Computed values

ordered Rb0.5Cs0.25K0.25AgTe (C2/m) / PET-OMAD-S (machine-learned potential) / transverse wave speed c_T in a polycrystalline solid: 1.650 km/s / Debye temperature derived from elastic moduli: 169.0 K
B2 ScIr (Pm-3m) / PET-OMAD-S (machine-learned potential) / G_H: 64.04 GPa / Hill-averaged Young's modulus: 170.0 GPa / elastic constant C11: 218.1 GPa / elastic constant C12: 137.0 GPa / elastic constant C44: 86.99 GPa / Poisson's ratio from the Hill-averaged bulk and shear moduli: 0.327
YRuIrSi2 (I-4m2) / r²SCAN+SOC / heat of formation: -1.1 eV/atom
BAl2N3 (Cmc21) / GGA-PBEsol / volume per atom: 9 Å³/atom
vulcanite copper monotelluride, under biaxial strain of +4.5% in the (001) plane / DFT-LDA / volume per atom: 22 Å³/atom; vs experimental value: unstrained CuTe (Pmmn): volume 21.37 Å³/atom (diffraction)
IrPtAl2 (Cmme) / GGA-PBEsol / Debye temperature derived from elastic moduli: 353.6 K
AuCu2PSe4 (I-42m) / HSE / electron band mass: 0.10 m₀
NaAgO2 (C2/c) / DFT-LDA / frequency of the lowest Γ-point optical mode (negative values denote imaginary frequencies): 105.6 cm⁻¹
ordered Cs1.5Rb0.5CuP (Pm) / HSE / volume per atom: 33 Å³/atom
Mg3Hg3Se2S4 (Cm) / r²SCAN / electron band mass: 0.16 m₀
Cr6Al2GaC3 (C2/m) / GGA-PBEsol / bulk modulus K: 190 GPa
lanthanum niobate (I41/amd) / PET-OMat-S (machine-learned potential) / volume per atom: 17 Å³/atom; vs experimental value: LaNbO4 (C2/c): volume 13.95 Å³/atom (diffraction)